* tetragonal lanthanum oxide chloride (space group P4/nmm, #129): revTPSS formation energy from the elements -3.2 eV/atom; vs experiment: formation enthalpy -1028 kJ/mol (powder, 298 K, oxide melt drop solution calorimetry)